Calculated properties

[r²SCAN] LiMg2TcH6 in R-3, no spin: formation energy = -0.35 eV/atom
[the learned potential PET-MAD (on structures that it relaxed and DFT didn't)] K2Li4O3 in I4/mmm, #139, ion: Li, by: vacancy: activation energy for Li vacancy hopping (machine-learned force field) = 0.26 eV
[HSE06+D3] IInO5 in C2/c, #15: computed minimum direct energy gap = 2.55 eV, calculated density = 6.33 g/cm3
[r²SCAN] H2O4RbV in Fdd2, #43: calculated density = 2.85 g/cm3, energy above the convex hull of competing phases = 20 meV atom⁻¹, cohesive energy (E_coh) = 4.64 eV/atom
[r²SCAN] ZrNbSb in I4/mmm: net magnetization = 0.00 Bohr magnetons per atom
[HSE] Al2O10Rb2Si3 in Fdd2, #43: computed minimum direct energy gap = 6.52 eV
[VASP (PBEsol with hybrid band edges)] GeSi:Al (10% Si, N_Al = 10^20.48 cm⁻³, T_growth = 425 °C): acceptor level above the valence band maximum = 0.00952 eV
[r2SCAN+rVV10] (001) NiS2 surface in C2/c, #15, treated as non-magnetic: electron work function = 6.11 eV
[r²SCAN] AsSe2Tl in P1, #1: net magnetization = 0.00 Bohr magnetons per atom
[r²SCAN] HfMgPd in P4/nmm, #129: net magnetization = 0.00 Bohr magnetons per atom
[r²SCAN] Hf3S6Tl in P-62m, #189: net magnetization = 0.00 Bohr magnetons per atom
[r2SCAN+rVV10] Li2O6SnTe in Pnn2, #34: average volume per atom = 10.8 Å^3/atom [observed: volume 10.89 Å³/atom (diffraction)]